compound  space group  experimental value  functional  result
Ta13Sn3  Amm2  -  DFT-r2SCAN  formation energy 0.0 eV per atom
YCr(BO3)2  R-3  -  r2SCAN+U+rVV10  bulk modulus 181 GPa
InSb3F18  P-3c1  -  DFT-r2SCAN  shear modulus 11 GPa; Young's modulus 25 GPa
SnAuYb  P6̄m2  SnAuYb (Imm2): volume 23.23 Å³/atom (diffraction)  r2SCAN+rVV10  volume 23 Å³ per atom